Calculated properties

Within DFT (LDA), GaBAsSb (P3m1) is found to have an average volume per atom of 19.1 Å³ per atom.
Within PET-OMat-S (machine-learned potential), La3FeAl2O9 (P4/mmm) (-1% uniaxial strain along [001]) is found to have an average volume per atom of 11.2 Å³ per atom.
Sn (Fm-3m) was studied in PET-MAD-S 1.6 (machine-learned potential), where its average volume per atom equals 27.2 Å³ per atom. Experiment gives Sn (I41/amd) a volume of 27.06 Å³/atom (298 K, diffraction).
Al4As3Sb (Cm) (+1.5% biaxial strain in the (010) plane) was studied in GFN1-xTB (tight binding), where its average volume per atom equals 23.0 Å³ per atom.
Within MACE-MPA-0 (machine-learned potential), InBSb₂ (P3m1) (under biaxial strain of -1.6% in the (112̄0) plane) is found to have an average volume per atom of 25.9 Å³ per atom.
Within vdW-DF-cx, cubic PbZrO₃ is found to have an average volume per atom of 14.4 Å³ per atom. When PbZrO3 (Pbam) is measured, the volume is 14.27 Å³/atom (100 K, diffraction).
Within vdW-DF-cx, CoCu₂ (I4/mmm) (under biaxial strain of -1% in the (110) plane) is found to have an average volume per atom of 11.1 Å³ per atom.
Within AM05, MnFe₂ (Fmmm) is found to have an average volume per atom of 10.7 Å³ per atom.
Y2PTe2S (P-3m1) (at 8 GPa) was studied in PET-OMat-S (machine-learned potential), where its average volume per atom equals 22.3 Å³ per atom.
CsNbF6 (R-3) (-0.5% uniaxial strain along [0001]) was studied in optB88-vdW, where its average volume per atom equals 17.5 Å³ per atom. Experiment gives unstrained CsNbF6 (R-3) a volume of 18.22 Å³/atom (diffraction).
HfZr₃N₄ (P6̄m2) was studied in MACE-MPA-0 (machine-learned potential), where its average volume per atom equals 12.1 Å³ per atom.
Within r2SCAN+rVV10, cubic antiperovskite Ca3GeO (Pm-3m) is found to have an average volume per atom of 20.8 Å³ per atom. When it is measured, the volume is 21.14 Å³/atom (diffraction).